{"compound": "ZnAl2Te4", "space_group": "I-4", "method": "HSE", "theoretical E_gap [eV]": 2.45}
{"compound": "copper magnesium gallium telluride CuMgGaTe3", "space_group": "C222_1", "method": "HSE", "theoretical E_gap [eV]": 1.71}
{"compound": "lithium manganese oxide Li4Mn3O8", "space_group": "R-3m", "method": "r²SCAN+U", "rigidity modulus [GPa]": 61, "modulus of elasticity in tension [GPa]": 155}
{"compound": "TmFeO3", "space_group": "Pnma", "method": "r²SCAN+U+rVV10", "cell volume per atom [Å3/atom]": 10.9, "expt.": "volume 11.10 Å³/atom (diffraction)"}